DFT results

[DFT-PBEsol] Co6Cu [C2/m, monoclinic]: volume per atom = 10.6 Å3/atom
[PET-OMat-S (machine-learned potential)] Sc5P4S [I4/mmm]: volume per atom = 18.6 Å3/atom
[DFT (r2SCAN)] VP4 [C2/c], +1% biaxial strain in the (100) plane: volume per atom = 15.9 Å3/atom
[DFT (r2SCAN)] CaZnGe [P63/mmc]: volume per atom = 21.7 Å3/atom
[MACE-MPA-0 (machine-learned potential)] Co3Si [P63/mmc], +3% uniaxial strain along [1-100]: volume per atom = 10.8 Å3/atom
[DFT (r2SCAN)] CsCoS2 [R3m, rhombohedral]: volume per atom = 20.8 Å3/atom
[DFT-PBEsol] Ca2Ni3As [R-3m]: volume per atom = 15.5 Å3/atom
[PET-MAD-S 1.6 (machine-learned potential)] WGeO4 [Pnna, orthorhombic], (001) biaxial strain, ε = +1%: volume per atom = 13.3 Å3/atom
[rVV10] W4S2Te3Se3 [Pm, monoclinic]: volume per atom = 22.5 Å3/atom
[DFT (LDA)] Sr3BiO6 [R-3, rhombohedral]: volume per atom = 16.1 Å3/atom
[DFT (r2SCAN)] BeHgCuS3 [Imm2, orthorhombic]: volume per atom = 18.7 Å3/atom
[DFT-PBEsol] Na2Nb2Se3Te [P3m1, trigonal]: volume per atom = 21.1 Å3/atom
[DFT (r2SCAN)] Lu8O8H7F [R3m, rhombohedral], at 5 gigapascals: volume per atom = 11.4 Å3/atom
[DFT (r2SCAN)] Ta4VWMn2 [P4/mmm, tetragonal], (001) biaxial strain, ε = +2%: volume per atom = 15.6 Å3/atom
[DFT (r2SCAN)] Al5Sb3Te3 [Pmm2, orthorhombic], (001) biaxial strain, ε = +1.5%: volume per atom = 31.6 Å3/atom
[DFT (r2SCAN)] CeIrAl4Ga2 [P4/mmm, tetragonal], at 1.5 gigapascals: volume per atom = 18.0 Å3/atom
[hybrid DFT (HSE06)] Li2O [Pnma, orthorhombic], uniaxial strain ∥ [001]: +1.5%: volume per atom = 7.6 Å3/atom; vs measured: unstrained Li2O (Fm-3m): volume 8.22 Å³/atom (diffraction)
[vdW-DF3-opt2] zircon-type ScVO4 [I41/amd], -2.4% uniaxial strain along [001]: volume per atom = 11.7 Å3/atom; vs measured: unstrained ScVO4 (I41/amd): volume 11.72 Å³/atom (diffraction)
[DFT-PBEsol] PbGe3 [P-4m2, tetragonal], (110) biaxial strain, ε = +0.5%: volume per atom = 27.1 Å3/atom
[hybrid DFT (HSE06)] Mn4FePtPd4 [P4mm, tetragonal] (remark: not the ground state): volume per atom = 15.3 Å3/atom
[DFT (r2SCAN)] chalcopyrite ZnSnP2 [I-42d, tetragonal], (001) biaxial strain, ε = -2%: volume per atom = 22.1 Å3/atom
[PET-OMAD-S (machine-learned potential)] NbMoRuIr5 [Pmm2, orthorhombic]: volume per atom = 14.3 Å3/atom
[DFT (r2SCAN)] VPt [P4/nmm]: volume per atom = 14.5 Å3/atom; vs measured: VPt (P4/mmm): volume 14.08 Å³/atom (diffraction)
[DFT (r2SCAN)] IrBiS [P213], -1.2% uniaxial strain along [001]: volume per atom = 19.6 Å3/atom